{"formula": "KAuSe2", "sg": "#127", "case": "-2% biaxial strain parallel to (100)", "xc": "r²SCAN", "volume per atom [Å3/atom]": 27.3, "measured": "unstrained KAuSe2 (P4/mbm): volume = 27.16 Å³/atom (diffraction)"}
{"formula": "NbP2 (niobium diphosphide)", "sg": "#12", "xc": "HSEsol", "volume per atom [Å3/atom]": 15.5}
{"formula": "rutile SnO2", "sg": "P42/mnm", "xc": "LDA", "volume per atom [Å3/atom]": 11.7, "measured": "volume = 11.92 Å³/atom (diffraction)"}
{"formula": "MoW3", "sg": "P4/mmm", "xc": "SOGGA", "volume per atom [Å3/atom]": 15.5}
{"formula": "Y3Ag3ZrTe8", "sg": "#166", "xc": "rMS-RPBEl", "volume per atom [Å3/atom]": 30.8}
{"formula": "InGaO3 II", "xc": "optB86b-vdW", "volume per atom [Å3/atom]": 11.8, "measured": "volume = 11.42 Å³/atom (diffraction)"}
{"formula": "NaCaP", "sg": "F-43m", "xc": "LDA", "volume per atom [Å3/atom]": 24.1}
{"formula": "CaMg3Au4", "sg": "#123", "xc": "HSE", "volume per atom [Å3/atom]": 19.4}
{"formula": "Mg3ZnO4", "sg": "Pm", "xc": "mBEEF", "volume per atom [Å3/atom]": 11.9}
{"formula": "Ga5P4Sb", "sg": "#44", "case": "+1% biaxial strain parallel to (100)", "xc": "PET-MAD-S 1.6 (machine-learned potential)", "volume per atom [Å3/atom]": 22.0}
{"formula": "LiAg2NbS4", "sg": "P-42m", "xc": "r²SCAN", "volume per atom [Å3/atom]": 27.5}
{"formula": "BaMg2N2", "sg": "#164", "xc": "r²SCAN", "volume per atom [Å3/atom]": 15.7}
{"formula": "Y4AgGa", "sg": "#123", "xc": "r²SCAN", "volume per atom [Å3/atom]": 27.0}
{"formula": "Pd5Ge", "sg": "C2/m", "xc": "PET-OMat-S (machine-learned potential)", "volume per atom [Å3/atom]": 15.3}
{"formula": "Mg3BN3", "sg": "P4/mmm", "xc": "GGA-PBEsol", "volume per atom [Å3/atom]": 10.6, "measured": "Mg3BN3 (P63/mmc): volume = 12.46 Å³/atom (diffraction)"}
{"formula": "LiCaCl3", "sg": "#161", "xc": "optB88-vdW", "volume per atom [Å3/atom]": 23.1}